r²SCAN+rVV10 gives hexagonal beryllium nitride (Be3N2) (P63/mmc) a volume of 6.8 Å3/atom. In the lab, Be3N2 (Ia-3) shows a volume of 6.75 Å³/atom (diffraction).
r²SCAN gives triclinic lanthanum chromium oxide (La2CrO6) (P-1) a volume of 14.4 Å3/atom. Measurements on La2CrO6 (C2/c) find a volume of 14.26 Å³/atom (diffraction).
r²SCAN predicts that orthorhombic titanium palladium silicide (TiPd3Si3) (Pnma) has a volume of 15.0 Å3/atom.
r²SCAN+rVV10 predicts that tetragonal cadmium iron telluride (CdFe2Te4) (I-4) has a volume of 30.9 Å3/atom.
HSE06 gives rhombohedral aluminum chromium oxide (AlCrO2) (R-3m) a volume of 10.5 Å3/atom.
r²SCAN+rVV10 gives Ba2Bi2O7 (Imma) a volume of 16.2 Å3/atom.
r²SCAN predicts that trigonal yttrium indium nitride (YIn3N4) (P3m1) has a volume of 15.4 Å3/atom.
r²SCAN gives NbFeRh2 (I4/mmm) a volume of 14.4 Å3/atom.
r²SCAN+rVV10 predicts that cubic lanthanum gadolinium oxide (La3GdO) (Pm-3m) has a volume of 27.7 Å3/atom.
r²SCAN+rVV10 gives orthorhombic Cu2SiSeO6 (Immm) a volume of 10.7 Å3/atom.
SCAN gives ReO3-type CaZrF6 a volume of 19.3 Å3/atom.
r²SCAN+U predicts that MgMnO3 (R-3) has a volume of 9.7 Å3/atom.
r²SCAN predicts that rhombohedral NaCaNbSiO6 (R3) has a volume of 10.4 Å3/atom.
r²SCAN predicts that Rh2Sn6Ge (P63/mmc) has a volume of 23.6 Å3/atom.
HSE06 gives CdCr2SeS3 (Imm2) a volume of 20.2 Å3/atom.
r²SCAN+U gives triclinic niobium vanadium oxide (Nb2VO4) (P1) a volume of 12.8 Å3/atom.
r²SCAN gives monoclinic titanium iron cobalt silicide (Ti2FeCoSi) (Cm) a volume of 13.1 Å3/atom.
r²SCAN+rVV10 gives orthorhombic Mg2SbI (Cmcm) a volume of 32.4 Å3/atom.
r²SCAN+U+rVV10 gives epsilon-FeO(OH) a volume of 8.2 Å3/atom. In experiments on FeO(OH) (Pmn21), the volume is 8.19 Å³/atom (diffraction).
r²SCAN gives orthorhombic copper hafnium oxide (Cu2HfO5) (Imm2) a volume of 12.9 Å3/atom.
r²SCAN predicts that monoclinic Li6SrLa4V8O24 (P2) has a volume of 10.8 Å3/atom.
r²SCAN+U gives W2O5 (Cmcm) a volume of 16.8 Å3/atom.
r²SCAN gives trigonal Ta-Sn compound Ta8Sn (P-3m1) a volume of 18.3 Å3/atom.
r²SCAN predicts that cubic potassium aluminum fluoride (K3AlF6) (Fm-3m) has a volume of 15.6 Å3/atom.
r²SCAN predicts that Sc3CrC4 (Immm) has a volume of 11.5 Å3/atom.
r²SCAN predicts that CsLiGe2 (Fd-3m) has a volume of 31.4 Å3/atom.
r²SCAN+U gives MnTi2GeO6 (P-3) a volume of 12.8 Å3/atom.
r²SCAN+rVV10 gives orthorhombic hafnium ruthenium telluride (HfRu2Te6) (Pnnm) a volume of 25.6 Å3/atom.
r²SCAN+D4 gives trigonal GeSb4Se4 (P-3m1) a volume of 27.5 Å3/atom.
r²SCAN+rVV10 gives monoclinic molybdenum telluride (MoTe) (C2/m) a volume of 26.3 Å3/atom.
r²SCAN+U predicts that Cu3Mo2O10 (P21/c) has a volume of 13.8 Å3/atom.
r²SCAN predicts that tetragonal yttrium molybdenum nitride (YMo4N5) (P4/mmm) has a volume of 11.8 Å3/atom.